Computed values

Formula, Symmetry, System, Method, Volume [Å3/atom], observed
HfO2, No. 12, -, SevenNet-l3i5 (machine-learned potential), 15, HfO2 (P21/c): volume 11.53 Å³/atom (diffraction)
SiGe3, P3m1, -, Tersoff (force field), 22, -
GeSi3C3Sn, No. 156, biaxially strained by +3% in the (0001) plane, GFN1-xTB (tight binding), 15, -
HfTiGe2, No. 51, biaxially strained by +3% in the (001) plane, PBEsol, 17, -
GaAlAs2, No. 156, -, PBEsol, 23, -
CdZn5O6, No. 8, +1% strain applied along the [100] axis, PET-OMAD-S (machine-learned potential), 12, -
LaYN2, No. 187, at 5 GPa, PBEsol, 18, -
Sc2O3, No. 12, at 4 GPa, PBEsol, 12, "Sc2O3 (Ia-3) at ambient pressure: volume 11.89 Å³/atom (296 K, diffraction)"
CsCl-type PdMg, -, -, MACE-MPA-0 (machine-learned potential), 16, volume 15.19 Å³/atom (diffraction)
HfTaNb4N6, No. 156, -, PET-OMat-S (machine-learned potential), 11, -
wurtzite AlAs, No. 186, -, WC, 23, AlAs (F-43m): volume 22.67 Å³/atom (diffraction)
MoFeAl6, No. 12, biaxially strained by +1.2% in the (100) plane, PBEsol, 14, -
HfZrNb2O8, No. 10, -0.8% strain applied along the [001] axis, PBE, 11, -
AlBP2, P-4m2, -, r²SCAN+rVV10, 16, -
CdHgZn2S4, P3m1, -, PBEsol, 22, -
RbFeCl3, No. 194, biaxially strained by -2% in the (0001) plane, r2SCAN, 25, -